DFT results

| Compound | Symmetry | System | Theory | Result | experiment |
|---|---|---|---|---|---|
| ordered Zn0.2Hg0.8S0.4Se0.6 | No. 44 | - | HSE | theoretical band gap 0.4 eV | - |
| Rb3RhO4 | I4/mmm | on the lattice of Cs3RhO4 | AM05 | density of states within about 0.2 eV of the Fermi level 0.725 states/eV per atom; spin polarisation near the Fermi level 95.96 %; largest spin moment on one atom 0.902 μB | - |
| RuCo2GeSi2 | No. 38 | - | PET-OMat-S (machine-learned potential) | energy of formation -0.3 eV/atom | - |
| Ni2Fe2Co2Pd | Pm | Pm order with 42% unlike pairs | MACE-MPA-0 (machine-learned potential) | volume 12 Å³/atom | - |
| triclinic Mg2V2O7 | - | -0.5% uniaxial strain along [010] | HISS | volume 12 Å³/atom | unstrained Mg2V2O7 (P-1): volume 12.13 Å³/atom (diffraction) |
| intermetallic UPtPb | No. 189 | - | GGA-PBEsol | density 15.90 g/cm³; mean distance to the nearest neighbour 2.903 Å; lattice constant a 7.560 Å; lattice constant c 4.053 Å; mean distance from the Pb site to its 4 nearest neighbours 2.830 Å | - |
| C4F6 | No. 166 | at 3 GPa | HSE06+D3 | change in volume -17.16 % | - |
| Sn3In2Se3Te3 | No. 12 | - | r²SCAN | energy of formation -0.4 eV/atom | - |
| zinc telluride (ZnTe) | No. 181 | - | r²SCAN | hole mass (harmonic mean over directions) 0.196 m_e | ZnTe (zinc blende, F-43m): hole mass 0.6 m_e (single value) |
| nickel molybdenum oxide (NiMoO4) | No. 63 | spins parallel | HSE | theoretical band gap 3.8 eV | NiMoO4 (C2/m): band gap 2.2 eV |
| intermetallic UNi2In | No. 225 | +3.6% biaxial strain in the (001) plane | HSE | theoretical band gap 0.0 eV | unstrained UNi2In (MnCu2Al type, Fm-3m): band gap 0 eV (a metal, no gap) |
| intermetallic HfTiAg | No. 107 | - | GGA-PBEsol | density 10.16 g/cm³; mean distance to the nearest neighbour 2.847 Å; lattice constant a 3.070 Å; lattice constant c 11.59 Å; mean distance from the Ti site to its 12 nearest neighbours 2.929 Å | - |
| TiNbMo2S8 | P-6m2 | - | HSE06+D3(BJ) | energy of formation -1.2 eV/atom | - |
| Mg2SnSiN4 | I-4 | -1% uniaxial strain along [001] | MACE-MPA-0 (machine-learned potential) | volume 13 Å³/atom | - |
| InSiTe3 | No. 162 | +1% biaxial strain in the (0001) plane | HSE06+D3 | theoretical band gap 1.0 eV | - |
| LaBiO2Te | No. 11 | - | r²SCAN | volume 23 Å³/atom | - |